DFT results

## strontium nickel cobalt oxide (Sr₂NiCoO₆) [#139]
r2SCAN+U results
volume: 11.2 Å³ per atom

## VNiRh₂ intermetallic [#123]
r2SCAN results
volume: 12.7 Å³ per atom

## C₅H₁₃NO [#14]
r2SCAN+rVV10 results
volume: 7.4 Å³ per atom
lab value: volume 8.20 Å³/atom (205 K, diffraction)

## WMnPt₂ intermetallic [#123]
r2SCAN results
volume: 15.0 Å³ per atom

## thallium strontium osmium oxide (TlSr₂OsO₆) [#1]
r2SCAN results
volume: 15.3 Å³ per atom

## Ba2MgCuZn2 [Ibam]
r2SCAN results
volume: 28.8 Å³ per atom

## La₂RhZn₅ intermetallic [#63]
r2SCAN results
volume: 20.0 Å³ per atom

## thallium thulium copper sulfide (TlTm₂CuS₄) [#63]
r2SCAN results
volume: 22.2 Å³ per atom

## lithium thallium yttrium chloride (LiTl₂YCl₆) [#14]
r2SCAN+rVV10 results
volume: 26.1 Å³ per atom

## thallium cadmium scandium fluoride (TlCdScF₆) [#74]
r2SCAN results
volume: 18.6 Å³ per atom

## LiPdGaO4 [Imma]
r2SCAN results
volume: 10.5 Å³ per atom

## yttrium gallium selenide (Y₂Ga₂Se) [#166]
r2SCAN results
volume: 22.3 Å³ per atom

## RhIr₆Pt intermetallic [#123]
r2SCAN results
volume: 14.3 Å³ per atom

## ScPt₆Al intermetallic [#123]
r2SCAN results
volume: 15.2 Å³ per atom

## Pd₄Pt₂Zn intermetallic [#12]
r2SCAN results
volume: 14.8 Å³ per atom

## PuSn₂ intermetallic [#141]
r2SCAN results
volume: 26.2 Å³ per atom